Calculated properties

Ti3Nb2VN6 (Amm2) by PET-OMat-S (machine-learned potential) (remark: without LO-TO splitting) → highest-frequency Γ mode without LO–TO splitting 688 cm⁻¹
cubic O6PbSr2Zr (No. 225), at 5 GPa by SevenNet-0 (machine-learned potential) → wavenumber of the lowest-lying optical phonon at the Brillouin zone centre (negative if imaginary) -194.1 cm⁻¹
orthorhombic Fe4Ni3 (No. 71), biaxial ε_∥ = -2.4%, (001) plane by PBEsol → DOS within ~0.2 eV of E_F 0.780 states/eV per atom, degree of spin polarisation around E_F -26.35 %, maximum local spin moment 2.463 μ_B, energy relative to the unstrained structure 17.94 meV per atom, average of the two in-plane principal stresses (tension taken as positive) -10.92 GPa
trigonal Fe2MnPd (No. 156), biaxial ε_∥ = +2%, (0001) plane by PBEsol (remark: not the ground state; doubtful) → atomic volume 11.9 Å3/atom
tetragonal MnO6Sr2Ti (No. 123), at 8 GPa by PBE (remark: not the ground state) → atomic volume 11.3 Å3/atom
hexagonal BaS6SrZr2 (No. 187), at 1 GPa by PET-OMat-S (machine-learned potential) → atomic volume 24.7 Å3/atom
trigonal ordered ZnS0.5Te0.5 (No. 156) by r²SCAN (remark: without LO-TO splitting) → highest-frequency Γ mode without LO–TO splitting 299 cm⁻¹
tetragonal Bi2O3 (No. 132) by PBE+D3(BJ) → DOS within ~0.2 eV of E_F 0.059 states/eV per atom
hexagonal InP (No. 194) by MS2 → DOS within ~0.2 eV of E_F 0.309 states/eV per atom, Fermi-surface average of v_F 6.045 10⁵ m/s, energy relative to wurtzite 287.0 meV per atom
fcc Co by PBE → atomic volume 10.9 Å3/atom [measured: volume = 11.13 Å³/atom (291 K, diffraction)]
monoclinic Ge5Si9 (No. 5), biaxial ε_∥ = +0.8%, (001) plane by r²SCAN → effective mass of electrons 0.27 m_0
monoclinic ordered Ga0.5Al0.5Sb (No. 12), biaxial ε_∥ = -2%, (001) plane by PBE (remark: doubtful: the k-mesh, or the interpolation on it, may be too coarse) → DOS within ~0.2 eV of E_F 0.352 states/eV per atom, Fermi-surface average of v_F 9.649 10⁵ m/s
Y2Al5N7 (R-3m) by PBEsol → theoretical minimum direct energy gap 1.373 eV
SSn, 2D slab, in-plane ε_xx = ε_yy = +1.5% by LDA → average nearest-neighbor distance ⟨d_NN⟩ 2.539 Å, thickness between the outermost atoms 2.796 Å, shortest bond length from S to its first coordination sphere 2.539 Å, maximum distance from S to its first-shell neighbors 2.750 Å
Mn3Fe3Ga2 (Amm2) by PBEsol → atomic volume 11.4 Å3/atom
trigonal BiGaO4 (No. 152) by r²SCAN → theoretical minimum direct energy gap 1.365 eV
tetragonal ordered Mg0.2Hg0.8S (No. 119), in the CdHg4S5 lattice by PBEsol → C44 25.37 GPa, isotropic Poisson ratio (VRH) 0.359, longitudinal wave speed c_L in a polycrystal 3.439 km s⁻¹, polycrystalline shear wave velocity 1.611 km s⁻¹, elastic Debye temperature θ_D 184.1 K
Li2IrZn (F-43m) by rev-vdW-DF2 (remark: without LO-TO splitting) → highest-frequency Γ mode without LO–TO splitting 425 cm⁻¹
rhombohedral BrKLaN (No. 160), biaxial ε_∥ = +0.8%, (11-20) plane by AM05 → energy relative to the unstrained structure 0.767 meV per atom, average of the two in-plane principal stresses (tension taken as positive) 0.593 GPa
monoclinic LaNaO6TiZr (No. 10) by PBE → theoretical minimum direct energy gap 2.354 eV
TaNbV2N4 (Pmm2), +3% biaxial strain in the (001) plane by PBEsol → DOS within ~0.2 eV of E_F 0.102 states/eV per atom, energy relative to the unstrained structure 39.81 meV per atom, average of the two in-plane principal stresses (tension taken as positive) 21.40 GPa
trigonal Co2NiSi3 (No. 164) by PBE → calculated density 6.624 g/cc, average nearest-neighbor distance ⟨d_NN⟩ 2.400 Å, cell parameter a 3.940 Å, cell parameter along the c axis 4.864 Å, mean distance d_avg of the 8 nearest atoms from the Si site 2.419 Å
Ta (Im-3m), at 12 GPa by r²SCAN → DOS within ~0.2 eV of E_F 1.196 states/eV per atom, Fermi-surface average of v_F 6.544 10⁵ m/s
W2MoGeSi5 (Cm), -2% uniaxial strain along [010] by SevenNet-l3i5 (machine-learned potential) → atomic volume 13.9 Å3/atom
orthorhombic ordered Sn0.75Ge0.25O2 (No. 65) by PBE+D3(BJ) (remark: doubtful: it includes the strain energy of another functional's geometry) → relative energy vs. Immm ordering -4.454 meV per atom
trigonal ordered W0.5Mo0.5N (No. 164), biaxial ε_∥ = +1%, (11-20) plane by PBEsol → DOS within ~0.2 eV of E_F 0.447 states/eV per atom, Fermi-surface average of v_F 7.282 10⁵ m/s, energy relative to the unstrained structure 4.457 meV per atom, average of the two in-plane principal stresses (tension taken as positive) 7.769 GPa
monoclinic C5Ta3WZr (No. 8), biaxial ε_∥ = -0.75%, (010) plane by MACE-MPA-0 (machine-learned potential) → atomic volume 11.2 Å3/atom
rutile-type F2Zn, under uniaxial strain of +3% in the [001] direction, other dimensions fixed by LDA (remark: doubtful) → hole effective mass m_h* harmonically averaged over directions 3.089 m_0
hexagonal CrPTi (No. 189), at 20 GPa by LDA → theoretical VBM–CBM gap 0.00 eV
orthorhombic Cs2CuNbSe4 (No. 70), at 0.5 GPa by PET-OMAD-S (machine-learned potential) → atomic volume 31.5 Å3/atom [measured: Cs2CuNbSe4 (Fddd) at ambient pressure: volume = 33.39 Å³/atom (293 K, diffraction)]
tetragonal O6RuSnSr2 (No. 87) by LAK → maximum local spin moment 1.505 μ_B
ZrTi3Si4 (Cc), -0.75% biaxial strain in the (001) plane by PBE → atomic volume 15.5 Å3/atom